ZrIn2 (I41/amd): theory against experiment

Lattice constant c: calculated: r2SCAN 27.36 Å | measured: 27.23 Å (cell quoted from ICSD 640720); 27.236 Å (powder X-ray diffraction)
Formation energy: calculated: MACE-MPA-0 (machine-learned potential) -0.278 eV/atom; r2SCAN+rVV10 -0.422 eV/atom; r2SCAN -0.4 eV/atom; PET-OMat-S (machine-learned potential) -0.299 eV/atom; PBEsol -0.36 eV/atom | measured: -114.6 kJ/mol, or -0.3959 eV/atom (formation enthalpy, 298 K, drop solution calorimetry in liquid aluminium)
Lattice constant a: calculated: r2SCAN 4.407 Å | measured: 4.385 Å (cell quoted from ICSD 640720)